We ran r2SCAN+rVV10 on Zn₅K₃Cs₂As₅ [No. 187] and found that its volume is 27.4 Å³/atom. We ran r2SCAN+rVV10 on PtNa₂Se₂ [No. 65] and found that its volume is 23.1 Å³/atom. When FeCsF3 (P63/mmc) is measured, the volume is 16.31 Å³/atom (diffraction). We ran r2SCAN on FeCsF₃ [No. 8] and found that its volume is 16.2 Å³/atom. When MoTa₂FeO₈ [No. 44] is calculated with r2SCAN+U, the volume is 11.6 Å³/atom. Measurements on AlPS4 (P222) find a volume of 23.99 Å³/atom (diffraction). When AlPS₄ [No. 137] is calculated with r2SCAN+rVV10, the volume is 25.2 Å³/atom. We ran r2SCAN+rVV10 on YLaS₄ [No. 41] and found that its volume is 21.0 Å³/atom. When Au₃Y₂Si [No. 8] is calculated with r2SCAN, the volume is 20.6 Å³/atom. We ran r2SCAN+rVV10 on V₂AgO₂F₅ [No. 139] and found that its volume is 11.8 Å³/atom.